Computed values

Boltzmann equation in PET-MAD, on a structure that the potential relaxed and DFT didn't run on CuPd3O4 [Cmmm], temperature: 300 finished: MLIP-BTE fraction of phonon thermal conductivity arising from intermode tunneling at 300 K = 0.38 %, MLIP-BTE ratio of four-phonon to total scattering for heat-conducting modes at T = 300 K = 8.8 %, MFP below which phonons contribute 50% of κ_lat at 300 K (ML potential, BTE) = 113.2 nm, lattice contribution to the a-axis thermal conductivity at 300 K (MLFF + BTE) = 35.73 W/mK, κph,b (300 K, MLIP + BTE) = 53.49 W/mK, lattice contribution to the c-axis thermal conductivity at 300 K from Boltzmann transport theory with a machine learning potential (MLP) = 45.47 W/mK
r²SCAN run on HoNiC2 [Amm2] finished: crystal density = 8.68 g/cm³, energy above the convex hull of competing phases = -72 meV atom⁻¹, total DOS at the Fermi energy = 0.25 per eV per atom
r²SCANh run on BaTi(CN2)F4 [C2/m] finished: theoretical electronic band gap = 2.93 eV
r²SCAN+U with the gap of HSE06, with independent particles run on MgW4O12 [P1] finished: film extinction coefficient at 193 nm = 1.36, film RI at 193 nm = 1.37
HSE run on Cs2Tl8LuAl9Ge10O40 [P-4] (remark: without LO-TO splitting) finished: top zone-centre optical mode = 979 cm⁻¹
r²SCAN run on Cs2TlGe3F9 [P1] finished: crystal density = 4.40 g/cm³, energy above the convex hull of competing phases = 84 meV atom⁻¹, atomisation energy per atom = 4.00 eV per atom
r²SCAN run on Zr3B2N2 [R3m] finished: enthalpy of formation = -1.47 eV per atom
r²SCAN run on TaNbMoSi6 [C222] finished: crystal density = 7.05 g/cm³, energy above the convex hull of competing phases = 25 meV atom⁻¹, atomisation energy per atom = 5.78 eV per atom, total DOS at the Fermi energy = 0.31 per eV per atom
HSE run on Rb4Zn9Sb14 [C2/c] finished: net spin moment = 0.00 μB per atom
r²SCAN+U run on dichromium pentafluoride (Cr2F5) [C2/c] finished: maximum local magnetic moment = 3.06 μ_B, Js = 0.00 T, energy advantage of parallel spin alignment over the best alternative arrangement = -9 meV per magnetic atom [experimental value: ordered moment 2.66 μB (for Cr, 2 K, neutron powder diffraction)]
phonons alone in r²SCAN, at 300 K run on Ca2Cu3Zn8Al6 [R-3m] finished: r2SCAN electron mean free path at 300 K = 15.2 nm
r²SCAN run on Cu2InSeS2 [Cc] finished: net spin moment = 0.00 μB per atom
r²SCAN+rVV10 run on Ti5NbSb2 [P-4m2] finished: maximum local magnetic moment = 0.64 μ_B, Js = 0.36 T, absolute spin polarisation at the Fermi level = 10 %, energy advantage of parallel spin alignment over the best alternative arrangement = 18 meV per magnetic atom
r²SCAN+rVV10 run on terbium diantimonide (TbSb2) [Cmce] finished: shear modulus G = 37 GPa, Young's modulus = 93 GPa
r²SCAN run on Sr7LaV4O16 (001) surface [P4mm] finished: surface energy per unit area = 0.76 J m⁻²
r²SCAN run on AlCr(BO3)2 (11-1) surface [C2/m] finished: surface energy per unit area = 1.18 J m⁻²
r²SCAN+rVV10 run on BeGa2GeN4 [I-4] finished: bulk modulus B0 = 205 GPa
r²SCAN+rVV10 run on InPb2Bi (10-10) surface [P-6m2] finished: surface energy per unit area = 0.47 J m⁻²
HSE06+D3 run on TlBiTeSe [R3m] finished: theoretical electronic band gap = 0.51 eV
r²SCAN run on Sr2Se7O16 [P1] finished: crystal density = 3.79 g/cm³, energy above the convex hull of competing phases = 40 meV atom⁻¹, atomisation energy per atom = 3.90 eV per atom
r²SCAN+rVV10 run on CuPt-ordered Ga2AsP finished: enthalpy of formation = -0.47 eV per atom
r²SCAN+U run on chromium(III) vanadate (CrVO4) [Pnc2] finished: theoretical electronic band gap = 0.84 eV [experimental value: CrVO4 (orthorhombic CrVO4-type (phase III), Cmcm): band gap 2.62 eV (powder, 300 K, optical absorption)]
r²SCAN run on BeSiP2 [I-42d] finished: enthalpy of formation = -0.45 eV per atom
r²SCAN run on MnTaO4 [Cmmm] finished: net spin moment = 0.00 μB per atom
r²SCAN+U run on TiV2O7 [C2/c] finished: bulk modulus B0 = 153 GPa
TASK run on Si11As6H6F4 [P3] finished: theoretical TASK band gap indirectness (E_dir − Eg) = 0.08 eV
linear response in r²SCAN run on Ca3MgO [Pm-3m] finished: electron-phonon interaction constant λ = 0.19
r²SCAN+rVV10 run on ScZrSbTe [Pmma] finished: net spin moment = 0.00 μB per atom
r²SCAN run on LiNi4O5 [C2/m] finished: crystal density = 6.12 g/cm³, energy above the convex hull of competing phases = 21 meV atom⁻¹, atomisation energy per atom = 4.74 eV per atom, total DOS at the Fermi energy = 0.48 per eV per atom
Boltzmann equation in PET-MAD, on a structure that the potential relaxed and DFT didn't run on CdZnSe2 [P-4m2], temperature: 300 finished: MLIP-BTE fraction of phonon thermal conductivity arising from intermode tunneling at 300 K = 0.91 %, MLIP-BTE ratio of four-phonon to total scattering for heat-conducting modes at T = 300 K = 16.4 %, MFP below which phonons contribute 50% of κ_lat at 300 K (ML potential, BTE) = 109.6 nm, lattice contribution to the a-axis thermal conductivity at 300 K (MLFF + BTE) = 8.05 W/mK, κph,b (300 K, MLIP + BTE) = 8.05 W/mK, lattice contribution to the c-axis thermal conductivity at 300 K from Boltzmann transport theory with a machine learning potential (MLP) = 6.99 W/mK
r²SCAN run on HoAu (010) surface [Cmcm] finished: surface energy per unit area = 1.10 J m⁻²
r²SCAN run on LiAl2TaN4 [Pmn21] finished: crystal density = 5.40 g/cm³, energy above the convex hull of competing phases = 89 meV atom⁻¹, atomisation energy per atom = 5.85 eV per atom